Na$_2$HgBr$_4$ in Cmmm by LDA -> ΔE$_f$ -1.40 eV/atom
Cu$_2$ZnGa$_2$Se$_5$ in Cm by r²SCANh -> calculated band gap E$_g$ 0.90 eV
dicobalt boride (Co$_2$B) in I4/mcm, biaxial ε$_∥$ = +1.6%, (001) plane by AM05+SOC -> near-Fermi-level density of states (DOS, window half-width ≈ 0.2 eV) 1.201 states/eV per atom, largest local magnetic moment (spin contribution) 0.999 μ_B, largest magnitude of the atomic orbital moment μ$_L$ 0.038 μ_B [experiment: unstrained Co2B (I4/mcm): ordered moment 0.81 μB (single crystal, for Co, magnetometry)]
IrSi$_2$ in Cmce by HSE06 -> near-Fermi-level density of states (DOS, window half-width ≈ 0.4 eV) 0.173 states/eV per atom
CsNaPdH$_2$ in R3m by PBEsol (remark: without LO-TO splitting) -> highest Γ-point phonon frequency 1863 1/cm
PtPdIn in C2/m, strained +5.4% in shear between [010] and [001] by PBEsol -> near-Fermi-level density of states (DOS, window half-width ≈ 0.2 eV) 0.339 states/eV per atom, E(ε) − E(0) 9.993 meV/atom, shearing stress (τ) 3.678 GPa
ordered Sn$_{0.5}$Ge$_{0.25}$Si$_{0.25}$O$_2$ in Cmmm by WC -> average electron effective mass 0.23 m_e
18R-zinc sulphide by vdW-DF3-opt2 -> calculated E$_g$^dir 2.056 eV [experiment: ZnS (sphalerite, F-43m): band gap 3.67 eV]
NaGaSnS$_4$ in I$\bar{4}$ by r2SCAN -> average electron effective mass 0.42 m_e
La2Al3Ge in Pmm2 by r2SCAN -> volume 24.6 A^3/atom
Cu2SiS3 in Imm2, -2.25% biaxial strain in the (010) plane by PBEsol -> volume 16.6 A^3/atom
BaSr4Te5 in C2/m by r2SCAN -> ΔE$_f$ -2.05 eV/atom